| Crystal | Symmetry | System | Theory | Cell volume per atom [Å³ per atom] | experimental value |
|---|---|---|---|---|---|
| Al6SnO11 | C2/m | - | r2SCAN | 10.1 | - |
| B3 Ru2 | P63/mmc | - | r2SCAN | 9.3 | volume 9.36 Å³/atom (diffraction) |
| Bi2 Ca1 Se4 | Imma | - | r2SCAN | 29.8 | - |
| Hf6 N1 | P-31m | - | r2SCAN | 19.6 | - |
| Cu4 Hf3 S8 | P4332 | - | r2SCAN+rVV10 | 19.3 | - |
| O6 Sc2 W1 | Pbcn | - | r2SCAN+U | 11.5 | - |
| Al1 Co4 Ni5 | Cmmm | - | r2SCAN | 10.8 | - |
| Ca3 S1 Se1 Te1 | P63mc | - | r2SCAN+rVV10 | 26.7 | - |
| Cu4Te3S | I-42m | - | r2SCAN+rVV10 | 22.4 | - |
| Ba9Ni4Sn5O27 | R-3m | - | r2SCAN | 14.2 | - |
| Sc2 Si2 Tc1 | P4/mbm | - | r2SCAN | 16.6 | - |
| Sr3AlO4F | P4/nmm | - | r2SCAN+rVV10 | 13.9 | - |
| O24 P6 Ti3 V2 W1 | R3 | - | r2SCAN+U | 12.5 | - |
| Cu1 Nd3 O1 | Cmcm | - | r2SCAN | 22.8 | - |
| Ir1 Ru1 Te4 | P21/c | - | r2SCAN+rVV10 | 22.2 | - |
| alpha-Na2S2 | P-62m | - | r2SCAN+rVV10 | 21.8 | Na2S2 (R-3m): volume 26.23 Å³/atom (diffraction) |
| Pd1 Sn1 U1 | F-43m | - | r2SCAN | 24.9 | - |
| LaIr2B2 | Fddd | - | r2SCAN | 15.3 | - |
| Os7 Si2 Ti8 W2 | I4/mmm | - | r2SCAN | 14.6 | - |
| Ge1 Mo1 Sc1 | P-62m | no spin | r2SCAN | 17.4 | - |
| orthorhombic BeSiN2 | Pna21 | - | HSE06 | 8.3 | volume 8.36 Å³/atom (diffraction) |
| Bi1 Ge16 O48 Rh1 Sn6 | P1 | - | r2SCANh | 13.1 | - |
| Bi2 Cu1 Hf2 | I4/mmm | - | r2SCAN+rVV10 | 23.6 | - |
| TlTa6Se8 | P-6 | - | r2SCAN | 20.6 | - |
| Al6 O13 Si1 Tl4 | I-4c2 | - | r2SCAN | 16.0 | - |
| PrFeB4 | Pbam | - | r2SCAN | 10.6 | - |
| Ni1 Pt3 | R-3m | - | r2SCAN | 14.4 | - |
| Te4 Th1 | P21/m | - | r2SCAN+rVV10 | 38.4 | - |
| Nb4FeGa | P4/mcc | - | r2SCAN | 16.6 | - |
| Ac1 C2 Ni1 | P41 | - | r2SCAN | 14.9 | - |
| wurtzite ZnPo | - | - | r2SCAN+rVV10 | 31.1 | ZnPo (F-43m): volume 31.39 Å³/atom (diffraction) |
| Ge1 Se2 | P42/nmc | - | HSE06+D3 | 24.5 | - |